Formula, Space group, System, Functional, Remark, Result, observed
β-tridymite silicon dioxide, -, -, HSE06@PBE, -, calculated smallest valence-to-conduction band gap at the same k-point 7.134 eV, "SiO2 (P42/mnm): optical gap 8.75 eV (single crystal, 290 K, optical absorption threshold)"
ordered Ge0.5SiSn0.5C, #156, +1.6% axial strain along [11-20] at fixed cross-section, SevenNet-0 (machine-learned potential), -, energy relative to the unstrained structure 2.237 meV/atom; uniaxial stress σ (positive in tension) 2.842 GPa, -
AgAsSe2, R-3m, -, PBEsol+D3(BJ), -, formation energy -0.08 eV per atom, "AgAsSe2 (phase not stated): formation enthalpy -54.4 kJ/mol (298 K, EMF)"
D019 yttrium trialuminide, -, "under biaxial strain of -3.6% in the (0001) plane, other dimensions fixed", PET-OMAD-S (machine-learned potential), -, lowest zone-center optical phonon frequency (negative if imaginary) 128.0 cm⁻¹, -
Sc2AlIn3N6, #1, biaxially strained by -0.75% in the (010) plane, DFT-PBE, -, calculated smallest valence-to-conduction band gap at the same k-point 1.693 eV, -
VAl2P3O12, #5, -, DFT (r2SCAN), -, largest atomic spin magnetic moment 1.830 μ_B, -
ordered Ge0.75Sn0.25, #12, -, DFT (r2SCAN), -, density of electronic states g(E) within roughly 0.2 eV on either side of the Fermi level 0.019 states/eV per atom, -
KNbS3, #160, -, DFT (LDA), doubtful: the gap is so narrow that the bands may be crossed or inverted, calculated energy band gap 0.02 eV, -
cadmium metastannate, #12, biaxially strained by -1.6% in the (100) plane, DFT-PBEsol, -, volume per atom 13.5 A^3/atom, -
KMoS2, P-1, +1% uniaxial strain along [100], DFT-PBE, -, energy relative to the unstrained structure 0.762 meV/atom; uniaxial stress σ (positive in tension) 1.205 GPa, -
ordered MgSe0.25Te0.75, #156, biaxially strained by -1.5% in the (0001) plane, DFT (LDA), without LO-TO splitting, highest Γ-point phonon frequency 316 cm⁻¹, -
AgCd, Pm-3m, -, MACE-MPA-0 (machine-learned potential), -, formation energy -0.06 eV per atom, formation enthalpy -18 kJ/mol
Mn3Ru3In2C2, #99, -, MACE-MPA-0 (machine-learned potential), -, polycrystalline shear modulus in the Voigt-Reuss-Hill approximation 86.49 GPa; E_VRH 222.3 GPa; relative energy E_rel (reference: P-4m2 ordering) 11.21 meV/atom, -
ordered AlSb0.75As0.25, #215, -, DFT-PBE, -, m_e* 0.17 mₑ, -
MoReS2Se2, #156, at 3 GPa, PBE+D3(BJ), -, volumetric change -4.483 %, -
CSi3, #51, -, GFN1-xTB (tight binding), -, volume per atom 16.6 A^3/atom, -
molybdenum disulphide, -, ultrathin sheet, MS2, -, IP 6.10 eV, -
TaWS2Se2, #156, biaxially strained by -4.5% in the (0001) plane, PBE+D3(BJ), -, density of electronic states g(E) within roughly 0.2 eV on either side of the Fermi level 0.526 states/eV per atom; energy relative to the unstrained structure 67.24 meV/atom; average in-plane stress (tensile positive) -13.03 GPa, -
ordered Sn0.3Si0.7, #160, "under biaxial strain of -2.4% in the (0001) plane, other dimensions fixed", HSEsol, -, calculated smallest valence-to-conduction band gap at the same k-point 0.927 eV, -
InGaN2, P3m1, -1.2% uniaxial strain along [0001], DFT-PBEsol, -, mean ε_trans 0.323 %, -
ordered PbGe0.5Si2.5, #35, +1.6% axial strain along [001] at fixed cross-section, DFT-PBEsol, doubtful, density of electronic states g(E) within roughly 0.2 eV on either side of the Fermi level 0.081 states/eV per atom, -
Ti5VC6, C2/m, -, DFT-PBEsol, -, volume per atom 9.7 A^3/atom, -
CoNi3Si8, Pm-3m, -1.5% biaxial strain in the (111) plane, DFT-PBE, -, energy relative to the unstrained structure 6.363 meV/atom; average in-plane stress (tensile positive) -5.140 GPa, -
TiNbO4, I-4m2, +1.6% biaxial strain in the (001) plane, PW91, -, density of electronic states g(E) within roughly 0.2 eV on either side of the Fermi level 0.574 states/eV per atom; spin polarization near the Fermi level 65.40 %; largest atomic spin magnetic moment 0.390 μ_B, -